Crystal & Space group & Case & Functional & Remark & Result & experiment \\
\hline
trigonal GeSi2C2Sn & P3m1 & - & RPBE & - & mean density of states in a window of roughly ±0.4 eV centred on EF 0.117 states/eV per atom & - \\
orthorhombic Al5P2As2Sb & Imm2 & (0 1 0) surface plane, film thickness 6.0 Å & HSE & - & CBM depth below vacuum 4.88 eV & - \\
monoclinic Ge2SiN4 & P2_1/m & O substituting for N (site 2 of 4), 6.25% O doping & r²SCAN & - & a 7.908 Å; cell length b 3.030 Å; c-axis lattice parameter 7.948 Å; average nearest-neighbor distance at the 3-coordinate dopant site 1.903 Å; atomic volume change ΔΩ/Ω0 1.538 % & - \\
MnP-type NiSi & - & - & DFT-LDA & - & mean density of states in a window of roughly ±0.2 eV centred on EF 0.264 states/eV per atom & - \\
hexagonal ZrN & P6_3/mmc & neutral H interstitial, supercell of 36 atoms, under zirconium-rich conditions & r²SCAN & - & ΔEf 0.48 eV & - \\
monoclinic Sn3SiO8 & C2/m & - & PBEsol+D3 & - & calculated bandgap 0.92 eV & - \\
Pd & - & (0 0 1) surface plane, film thickness 5.8 Å & GGA-PBEsol & - & mean nearest-neighbour (NN) spacing 2.714 Å; film thickness (nucleus to nucleus) 3.804 Å; minimum distance between any two atoms 2.714 Å & - \\
TaWSe4 & - & Sb substituting for Ta in a sheet, 1 of 6 replaced & r²SCAN & - & mean density of states in a window of roughly ±0.4 eV centred on EF 0.287 states/eV per atom & - \\
Hf5Zr2N7 & R-3m & - & PET-OMat-S (machine-learned potential) & - & G_Hill 134.8 GPa; modulus of elasticity (Hill average) 342.0 GPa; C11 417.8 GPa; C12 148.6 GPa; C13 176.0 GPa; C33 380.7 GPa & - \\
rock-salt SiC & Fm-3m & (001) surface, 4.1 Å film & PET-OMat-S (machine-learned potential) & - & surface formation energy 1.15 J m-2 & SiC (phase not stated): mean surface energy = 2.8 J/m² (ceramic) \\
15R-ZnS & R3m & (11-20) surface plane, film thickness 5.7 Å & HSE06+D4 & - & CBM depth below vacuum 3.03 eV & ZnS (phase not stated): electron affinity = 3.8 eV \\
trigonal TaSi3C4 & P3m1 & - & rSCAN & - & mean density of states in a window of roughly ±0.4 eV centred on EF 0.143 states/eV per atom & - \\
rhombohedral ScLaBiFeO6 & R3 & - & GGA-PBE & not the ground state; doubtful & directionally averaged hole effective mass (harmonic mean) 3.479 m₀ & - \\
trigonal CdZnS2 & P3m1 & (11-20) surface plane, film thickness 6.0 Å & GGA-PBE & - & surface formation energy 0.32 J m-2 & - \\
Nb2AlC MAX phase & P63/mmc & (11-20) surface, 4.7 Å film & MACE-MPA-0 (machine-learned potential) & - & surface formation energy 2.36 J m-2 & - \\
Janus SnSSe & P3m1 & sheet, 5 layers & r²SCAN & doubtful & CBM depth below vacuum 6.10 eV & - \\
ZnCd3O4 & P-43m & Mg substituting for Zn, 1 in 4 & r²SCAN+D4 & - & calculated largest gap near EF 0.333 eV; calculated electronic gap between occupied and empty levels 0.333 eV & undoped ZnCd3O4 (alloy, Fm-3m): optical gap = 2.8 eV \\
zinc-blende AgI & - & - & WC & - & calculated bandgap 1.43 eV & band gap = 2.8 eV (zincblende) \\
η-AuSn4 & Ccce & - & GGA-PBEsol & doubtful: it includes the strain energy of another functional's geometry & ΔEf -0.13 eV/atom & AuSn4 (phase not stated): formation enthalpy = -9.25 kcal/mol (298.15 K) \\
rhombohedral ZrTaC2 & R-3m & neutral H interstitial, 28-atom supercell & r²SCAN & - & largest displacement of a host atom 0.085 Å & - \\
tetragonal RbAu4In2 & I4/mcm & - & r²SCAN+D4 & - & mean density of states in a window of roughly ±0.4 eV centred on EF 0.317 states/eV per atom & - \\
rhombohedral AgLiCl2 & R-3m & (10-10) surface plane, film thickness 6.5 Å & HSE06@PBE & - & calculated minimum direct band gap 2.729 eV & - \\
orthorhombic HfMo & Cmmm & (0 1 0) surface plane, film thickness 12.3 Å & optB86b-vdW & - & mean density of states in a window of roughly ±0.2 eV centred on EF 1.026 states/eV per atom & - \\
hexagonal TiCu & P-6m2 & - & EAM (force field) & doubtful: it relaxed to a cell whose proportions differ from the given one's by over 8% & G_Hill 33.45 GPa; modulus of elasticity (Hill average) 89.95 GPa; C11 137.1 GPa; C12 93.72 GPa; C13 55.80 GPa; C33 184.6 GPa & TiCu (amorphous): Young's modulus = 96.7 GPa (293 K) \\